First-principles data

Within WC, a (100)-oriented slab of zirconium(IV) oxide (ZrO2) (about 9 Å thick) is found to have an ionization potential of 5.09 eV. Sb2SeTe2 in R3m, #160 was studied in PBE+D3(BJ), where its computed direct band gap equals 0.193 eV. Experiment gives Sb2SeTe2 (alloy, R-3m) a band gap of 0.38 eV (4.2 K, infrared transmission). a CdZnSSe(11-20) slab in R3m, #160 (12.0 Å film) was studied in optB86b-vdW, where its EA equals 4.34 eV. Hg substituting for Li in ferroelectric LiTaO3 in R3c (1 in 8) was studied in PET-OMat-S+D3(BJ) (machine-learned potential), where its substitution energy equals 5.24 eV. Within PBEsol, Ge4SnSiN8 in Pm, #6 is found to have an average nearest-neighbor distance around Si (CN = 4) of 1.778 Å and an average nearest-neighbor distance around Sn (CN = 4) of 1.989 Å. a B27 titanium monosilicide(100) slab (9.7 Å film) was studied in PBE (remark: doubtful: it includes the strain energy of another functional's geometry), where its surface energy σ equals 2.38 J/m². A (100)-oriented slab of In2AlN3 (about 10 Å thick (on the ordered crystal's own axes)) was studied in HSE06@PBE, where its ionization potential equals 6.00 eV. Within PBE, a Bi-on-Te substitution (Bi_Te) in a sheet of hafnium(IV) telluride (HfTe2) (1 in 24) (remark: doubtful) is found to have a substitution energy of 1.71 eV. ordered Ba0.5Ca0.5F2 in R-3m, #166 was studied in revPBE, where its atomic volume equals 17.9 Å3/atom. Within PBEsol, Pb substituting for Ta in TaVC2 in R-3m (1 in 7) is found to have a near-Fermi-level density of states (DOS, window half-width ≈ 0.4 eV) of 0.410 states/eV per atom. Within LDA, a β-trisilicon tetranitride(0001) slab (7.3 Å film) is found to have a computed Eg of 1.74 eV. When bulk Si3N4 (amorphous) is measured, the band gap is 5.0 eV (298 K). An O-on-N substitution (O_N) (site 4 of 4) in ordered In0.75Ga0.25N in P3m1, #156 (1 in 16) was studied in LDA (remark: doubtful: it includes the strain energy of another functional's geometry), where its substitution energy equals -2.32 eV. ordered GaSe0.5S0.5 in P63mc, #186 was studied in HSE06@PBE, where its computed Eg equals 2.05 eV. Within LDA, an InGaAlAs3(10-10) slab in P63mc, #186 (3.5 Å film) is found to have a computed direct band gap of 1.522 eV. Within PET-OMat-S+D3(BJ) (machine-learned potential), ordered SnS1.5Se0.5 in Pmc21, #26 is found to have an E_f of -0.50 eV/atom. Within PBEsol, a neutral Se antisite on the Pd site (Se_Pd) in cubic palladium diselenide (24-atom cell) is found to have a near-Fermi-level density of states (DOS, window half-width ≈ 0.4 eV) of 0.548 states/eV per atom.